First-principles data

Crystal & Space group & Case & Theory & Remark & Theoretical smallest valence-to-conduction band gap at the same k-point [eV] & measured \\
\hline
LaNbO$_{4}$ & P2/c, monoclinic & (010) facet, 5.7 Å thick & HSE06 & - & 5.928 & bulk LaNbO4 (monoclinic fergusonite, C2/c): band gap = 4.35 eV (powder, UV-vis diffuse reflectance) \\
MgZn$_{2}$S$_{3}$ & Imm2, orthorhombic & (010) facet, 17.4 Å thick & sX-LDA & - & 3.357 & - \\
ZnHfN$_{2}$ & P3m1, trigonal & (11$\bar{2}$0) facet, 8.1 Å thick & HSE06 & - & 3.038 & - \\
Ga$_{5}$As$_{4}$Sb & I$\bar{4}$m2, tetragonal & (100) facet, 6.1 Å thick & HISS & - & 1.259 & - \\
BiSeBr & P6$_{3}$mc, hexagonal & atomically thin sheet, 3L & PBEsol+D3(BJ) & - & 1.099 & BiSeBr (Pnma): smallest direct gap = 1.54 eV (film, room-temperature photoluminescence peak) \\
MgHfAs$_{2}$ & R3m, rhombohedral & (11$\bar{2}$0) facet, 7.6 Å thick & BEEF-vdW & doubtful: the gap is so narrow that the bands may be crossed or inverted & 0.146 & - \\
CaCuAs & P$\bar{6}$m2, hexagonal & (11$\bar{2}$0) facet, 8.1 Å thick & HSE06 & - & 0.629 & - \\
BaCaAu$_{2}$As$_{2}$ & P$\bar{3}$m1, trigonal & (11$\bar{2}$0) facet, 4.5 Å thick & HSE06 & - & 1.323 & - \\